Calculated properties

crystal; space group; system; functional; remark; result; measured
C1 N3 Ti4; Pmmm; -3% biaxial strain in the (010) plane; DFT-LDA; -; computed Eg 0.00 eV; -
NiBN2; P-6m2; -; PET-OMat-S (machine-learned potential); doubtful: it includes the strain energy of another functional's geometry; E_f 0.28 eV atom⁻¹; -
Ga1 In2 Se4; P3m1; on the lattice of In2GaS4; vdW-DF-C09; -; density of states within about 0.2 eV of the Fermi energy 0.432 states/eV per atom; -
CdO; Fm-3m; -; DFT-LDA; -; "polycrystalline P-wave velocity 5.212 km/s; polycrystalline shear wave velocity 2.446 km/s; θD^el 354.0 K"; Debye temperature 415 K (cubic)
LiInSe2; P-4m2; -; DFT (PBEsol); -; average electron effective mass 0.15 m₀; -
PbSiGe2; R3m; -; PET-OMAD-S (machine-learned potential); -; frequency of the lowest Γ-point optical mode (negative values denote imaginary frequencies) 29.18 1/cm; -
monoclinic HfO2; -; at 7.5 GPa; DFT (PBE); -; average volume per atom 11.3 Å³ per atom; HfO2 (P21/c) at ambient pressure: volume 11.53 Å³/atom (diffraction)
zinc-blende CdTe; F-43m; -; GW (G₀W₀@PBE); -; computed direct band gap 1.357 eV; band gap 1.49 eV (zincblende, 298 K, direct)
Cu5 Ni1 Sn2; Pm; +1.6% uniaxial strain along [001]; PET-OMat-S (machine-learned potential); -; average volume per atom 14.2 Å³ per atom; -
Al2 Ga1 N3; Cmc21; -0.8% biaxial strain in the (001) plane; HSE06@PBE; -; computed Eg 4.78 eV; Al2 Ga1 N3 (alloy, P63mc): band gap 4.87 eV (film, optical transmittance and reflectance)
TaNbO5; Cm; -; PBE0@PBE; -; computed direct band gap 5.539 eV; -
Al1 N3 Sc2; I4/mmm; -2.4% biaxial strain in the (110) plane; DFT (PBE); -; perpendicular strain ε⊥ along the (110) normal 1.612 %; -
C8 Ge1 Si7; R3m; -; DFT (PBEsol); -; average volume per atom 10.5 Å³ per atom; -
Ga1 H6 K2 Li1; Fm-3m; at 3 GPa; DFT (PBEsol); -; "a 7.508 Å; ρ 2.525 g/cc; average nearest-neighbor distance 1.968 Å; mean distance between the lithium site and the 6 closest atoms 1.985 Å"; -
Mo1 Re1 S4; Cm; -0.5% biaxial strain in the (100) plane; PBE+D3(BJ); -; "largest Mo–ligand distance in the first coordination shell 2.441 Å; perpendicular strain ε⊥ along the (100) normal 0.361 %"; -
Ga1 In3 S4; Cm; -; PET-OMAD-S+D3(BJ) (machine-learned potential); -; frequency of the lowest Γ-point optical mode (negative values denote imaginary frequencies) 39.25 1/cm; -